Simulation summary

compound; space group; case; measured; functional; remark; result
Al₂TaTi; P4/mmm, tetragonal; neutral Vac(Al) center, 32-atom supercell; -; HSE; -; N(E) within ~0.4 eV of EF 0.490 states/eV per atom
Ag₃CrS₄; I4̄2m, tetragonal; -; -; GGA-PBEsol; -; "a-axis lattice constant 5.576 angstrom; unit-cell edge length c 10.70 angstrom"
Zr4CN3; P-3m1; (11-20) surface, 8.0 Å film; -; r²SCAN; -; E_vac − EF 3.61 eV
PtTiHfS₆; P3m1, trigonal; neutral Hf(Pt) center, 36 atoms per supercell, pure elements as reference; -; DFT-LDA; doubtful: it includes the strain energy of another functional's geometry; energy of formation -2.77 eV
Ge₂ZrTiO₆; R3m, rhombohedral; Ga(Ge) center (site 2 of 2), 1 of 6 replaced; -; OFR2; -; substitution energy 0.58 eV
In₃Se₂; R3̄m, rhombohedral; -; -; r²SCAN; -; V/N 27.0 A^3/atom
Bi3PS3; P21/m; (010) surface, 4.1 Å film; -; DFT-LDA; -; EA 4.29 eV
Ni₂PdCo₃; P4/mmm, tetragonal; (101) surface plane, 7.3 Å thick film; -; GGA-PBEsol; -; E_vac − EF 4.69 eV
GaInS₂; C2/c, monoclinic; -; -; GGA-PBEsol; doubtful: the gap is so narrow that the bands may be inverted; reciprocal of the direction-averaged inverse hole effective mass 0.437 m_0
Cu₅Ag; P4/mmm, tetragonal; neutral Cu(Ag) center, Ag-rich limit, 54-atom supercell; -; r²SCAN; -; energy of formation -0.25 eV
Nb3Ir; Pm-3n; Pt substituting for Ir, 1 in 8; -; GGA-PBEsol; -; N(E) within ~0.4 eV of EF 0.793 states/eV per atom
SnZrHf₂S₈; C2/m, monoclinic; 2D sheet, 1L; -; rVV10; -; reciprocal of the direction-averaged inverse hole effective mass 0.387 m_0
HfBaS₃; R3̄c, rhombohedral; (101̄0) surface plane, 4.1 Å thick film; -; HSE; -; calculated electronic band gap 3.57 eV
GaNb₃C; Cmcm, orthorhombic; neutral Vac(Ga) center, 30 atoms per supercell, pure elements as reference; -; r²SCAN; -; energy of formation 3.26 eV
VLaO₄; P2₁/c, monoclinic; Sn(V) center, 1 of 4 replaced; VLaO4 (P21/c): optical gap 3.4 eV (roughly, from a Tauc plot that assumes an indirect gap, at room temperature, by diffuse reflectance, on a polycrystal); DD-r²SCANH; -; "calculated widest gap in the density of states around EF 3.811 eV; calculated gap between the highest occupied and lowest unoccupied levels 3.811 eV; net magnetic moment of the simulation cell (spin only) 1 Bohr magnetons; maximum local spin moment 0.834 Bohr magnetons"
IrV₃; Fm3̄m, cubic; (110) surface plane, 6.3 Å thick film; bulk IrV3 (A15, Pm-3n): band gap 0 eV (a metal, no gap); GGA-PBEsol; -; calculated electronic band gap 0.00 eV
Hf6Zr2Mn; P-62m; Ta substituting for Zr, 1 in 6; -; HSEsol; -; N(E) within ~0.4 eV of EF 0.879 states/eV per atom
WO₃; P4̄2₁m, tetragonal; Ge(W) center, 1 of 8 replaced; -; DFT-LDA; doubtful: the moment doesn't fit the electron count, so bands are partly filled on this k-mesh; "net magnetic moment of the simulation cell (spin only) 1.848 Bohr magnetons; maximum local spin moment 0.816 Bohr magnetons"
VHfO₄; P2₁/c, monoclinic; (001) surface plane, 14.6 Å thick film; -; HISS; -; maximum local spin moment 1.669 Bohr magnetons
FeSrO₆I; P312, trigonal; (112̄0) surface plane, 5.2 Å thick film; -; GGA-PBEsol; "not the ground state; doubtful: two programs disagree under PBEsol"; net magnetic moment μ 0.11 Bohr magnetons per atom
Au₂Sr₄N; I4/mmm, tetragonal; (100) surface plane, 7.6 Å thick film; -; r²SCAN+SOC; -; E_vac − EF 2.53 eV
Al₆CuTa; P4/mmm, tetragonal; neutral Vac(Al) center (next to 8 Al and 4 Ta), 32-atom supercell; -; r²SCAN; -; N(E) within ~0.4 eV of EF 0.475 states/eV per atom
CrCoP; Pnma; (001) surface, 6.6 Å film; -; r²SCAN; -; net magnetic moment μ 1.29 Bohr magnetons per atom
MgTe; Imm2, orthorhombic; neutral Heᵢ center, in-plane strain: +0.5% biaxial, plane: (110), cell size: 32 atoms, μ_Mg at the Mg-rich limit; -; LAK; doubtful: it includes the strain energy of another functional's geometry; energy of formation 0.34 eV